DFT results

Crystal	Space group	Case	Method	Remark	Volume [Å³ per atom]	experiment
Cd₂Ge₂SSeTe₂	Pmm2	-	r2SCAN meta-GGA	-	26.1	-
FeSn2	Fmmm	+1% uniaxial strain along [001]	CHGNet 0.3.0 (machine-learned potential)	-	19.4	unstrained FeSn2 (I4/mcm): volume = 18.97 Å³/atom (diffraction)
hafnium germanate (HfGeO₄)	I4₁/a	-	DFT-LDA	-	10.0	volume = 10.34 Å³/atom (diffraction)
TiO2	P3121	+0.5% uniaxial strain along [0001]	WC	doubtful: the cells may differ in a second way, such as a distortion that only some of them made, so their differences needn't come from the stated change	17.6	unstrained TiO2 (P42/mnm): volume = 10.38 Å³/atom (diffraction)
Ba2TaSnO6	P4/mmm	-	SevenNet-l3i5 (machine-learned potential)	-	15.4	-
O₆PbSr₂Zr	Pmm2	at p = 6 GPa	PET-MAD-S 1.6 (machine-learned potential)	-	14.2	-
In₆NSb₅	P31m	biaxial ε_∥ = -3.6%, (0001) plane	GGA-PBEsol	-	28.9	-
Mg₂O₅Zn₃	Immm	at p = 4 GPa	GGA-PBE	-	10.8	-
Cd₂SeTe	P3m1	biaxial ε_∥ = -0.5%, (11-20) plane	DFT-LDA	-	30.0	-
NdZnSbO	P4/nmm	+1.5% biaxial strain in the (001) plane	DFT-LDA	-	19.4	-
KNi₂Se₂	I4/mmm	biaxial ε_∥ = +0.8%, (001) plane	PET-OMat-S (machine-learned potential)	-	20.5	unstrained KNi2Se2 (I4/mmm): volume = 20.49 Å³/atom (300 K, diffraction)
AuInSn	Cm	-	GGA-PBEsol	-	24.1	-
GaN₂OP	Cm	biaxial ε_∥ = +3%, (001) plane	GGA-PBEsol	-	12.4	-
CoIr₂RuSi₈	P2/m	+1.5% strain applied along the [010] axis	GGA-PBE	-	14.8	-
Cl₆InK₃	Fm-3m	-	r2SCAN meta-GGA	-	31.8	Cl6InK3 (P21/c): volume = 27.65 Å³/atom (295 K, diffraction)
Al₂Ga₃InN₆	Cm	biaxial ε_∥ = +1%, (001) plane	GGA-PBE	-	12.2	-